DFT results

Within PBEsol, TaPd2 [Cmcm] (-0.8% biaxial strain in the (001) plane) is found to have a volume per atom of 15 Å³ per atom. Measurements on unstrained TaPd2 (Immm) find a volume of 15.36 Å³/atom (diffraction).
Within r²SCAN, Ga6N5As [P31m] is found to have a harmonic mean of the directional hole effective masses of 0.394 m_e.
Within HSE06, rhombohedral SrNiCuSi [R3m, no. 160] (remark: doubtful: it includes the strain energy of another functional's geometry) is found to have a formation energy from the elements of -0.4 eV/atom.
orthorhombic ordered Cd0.4Mg0.6S0.6Se0.4 [Imm2, no. 44] was studied in GW (G0W0 from r²SCAN) (remark: doubtful: differences from other cells or methods may come from unequal k-meshes, smearings or other settings), where its computed direct band gap equals 3.209 eV.
Within r²SCAN, tetragonal NiGe (nickel germanide) [P4/nmm, no. 129] (-4.5% biaxial strain in the (110) plane, other dimensions held) (remark: without LO-TO splitting) is found to have a highest phonon wavenumber at q = 0 (without LO–TO splitting) of 370 1/cm.
rhombohedral BeCd3S2Se2 [R3m, no. 160] was studied in HSE06, where its computed direct band gap equals 1.828 eV.
hexagonal KAlSi [P63/mmc, no. 194] was studied in r²SCAN+D3(BJ), where its formation energy from the elements equals -0.1 eV/atom.
TiTaAu [P4/nmm] was studied in LDA, where its volume per atom equals 16 Å³ per atom.
orthorhombic BeCd2O3 [Imm2, no. 44] (-2.4% biaxial strain in the (001) plane, other dimensions held) was studied in MACE-MPA-0+D3(BJ) (machine-learned potential) (remark: without LO-TO splitting), where its highest phonon wavenumber at q = 0 (without LO–TO splitting) equals 785 1/cm.
Within SevenNet-0 (machine-learned potential), cubic MgLaScCd [F-43m, no. 216] (+2% uniaxial strain along [100]) (remark: without LO-TO splitting) is found to have a highest phonon wavenumber at q = 0 (without LO–TO splitting) of 156 1/cm.
Within PBEsol, orthorhombic ScSn2TaO6 [Amm2, no. 38] is found to have a polycrystalline shear wave velocity of 2.486 km/s and a θ_D^el of 347.9 K.
Within HSE06, Mg3Cd3S5Se [P3m1] is found to have a computed VBM–CBM gap of 2.8 eV.
hexagonal CaI2 (calcium iodide) [P-62m, no. 189] was studied in PBEsol, where its maximum zone-centre phonon frequency ω_max of the modelled cell equals 151.7 1/cm.
Within PBEsol, monoclinic ordered In0.5Al0.5Te [C2/m, no. 12] is found to have a length of lattice vector a of 7.141 Å, a b of 4.133 Å, a unit cell dimension c of 7.790 Å, a theoretical density of 6.031 g/cm^3, a mean nearest-neighbor separation of 2.931 Å and a mean bond length at the Al site for 6-fold coordination of 2.837 Å.
Within LDA (VWN), Zr3Ir6FeCo2 [C2/m] (remark: not the ground state) is found to have a density of electronic states g(E) within roughly 0.4 eV on either side of the Fermi level of 1.006 states/eV per atom, a degree of spin polarisation around E_F of -14.33 % and a maximum spin magnetic moment on a single atom of 1.826 μ_B.
trigonal Zn2SeCl2 [P-3m1, no. 164] was studied in PBEsol+D3, where its bulk elastic modulus equals 40 GPa.
Within r²SCAN, cubic Zn2LaCu [F-43m, no. 216] is found to have a theoretical density of 7.172 g/cm^3, a mean nearest-neighbor separation of 2.926 Å, a length of lattice vector a of 6.758 Å and a ⟨d⟩ from the Zn site to its 8 NNs of 2.926 Å.
Within HSEsol+SOC, MoPtAl2 [P4/mmm] (-3% biaxial strain in the (001) plane, other dimensions held) is found to have a computed VBM–CBM gap of 0.0 eV.
Within BEEF-vdW, Ta5Pt3 [Cmmm] is found to have a formation energy from the elements of -0.4 eV/atom.
tetragonal Sr3Sc2O5Te [P4/mmm, no. 123] was studied in r²SCAN, where its volume per atom equals 17 Å³ per atom.
Within r²SCAN+D3(BJ), rhombohedral lanthanum gallate is found to have a volume per atom of 12 Å³ per atom. When LaGaO3 (R-3c) is measured, the volume is 11.91 Å³/atom (diffraction).
Within r²SCAN, tetragonal Zr2Co [I4/mcm, no. 140] (remark: without LO-TO splitting) is found to have a highest phonon wavenumber at q = 0 (without LO–TO splitting) of 207 1/cm.
Within HISS+SOC, trigonal RbNaHgF6 [P312, no. 149] (remark: doubtful) is found to have a computed direct band gap of 1.501 eV.
tetragonal CaSc2Rh3 [P4/mmm, no. 123] (on the lattice of CaSc2Pt3) was studied in PET-OMat-S (machine-learned potential) (remark: without LO-TO splitting), where its highest phonon wavenumber at q = 0 (without LO–TO splitting) equals 254 1/cm.
hexagonal NiSn [P63/mmc, no. 194] was studied in r²SCAN, where its volume per atom equals 17 Å³ per atom. When it is measured, the volume is 18.18 Å³/atom (diffraction).
Within PBEsol, rhombohedral BaCuZnSn [R3m, no. 160] is found to have a θ_D^el of 189.8 K.
SrAuPdSi2 [I-4m2] was studied in HSE06, where its computed VBM–CBM gap equals 0.0 eV.
Within r²SCAN, MgO [R3m] (on the lattice of ZnO) is found to have a mean nearest-neighbor separation of 1.969 Å and a ⟨d⟩ from the Mg site to its 4 NNs of 1.972 Å.
Within AM05, orthorhombic TiMo2Ru [Immm, no. 71] is found to have a density of electronic states g(E) within roughly 0.2 eV on either side of the Fermi level of 0.649 states/eV per atom and a mean magnitude of the group velocity on the Fermi surface of 5.579 10⁵ m/s.
orthorhombic Ni2PdS4 [Cmmm, no. 65] (at 6 GPa) was studied in r²SCAN, where its length of lattice vector a equals 6.516 Å, its b equals 9.360 Å, its unit cell dimension c equals 3.378 Å, its theoretical density equals 5.674 g/cm^3, its mean nearest-neighbor separation equals 2.343 Å and its smallest first-neighbour distance of sulfur equals 2.340 Å.
Within rMGGAC, monoclinic Cs2H2SSe [Pm, no. 6] is found to have a computed VBM–CBM gap of 4.0 eV.
tetragonal TaPt2Ag [P4/mmm, no. 123] was studied in mBEEF, where its density of electronic states g(E) within roughly 0.2 eV on either side of the Fermi level equals 0.579 states/eV per atom and its mean magnitude of the group velocity on the Fermi surface equals 4.442 10⁵ m/s.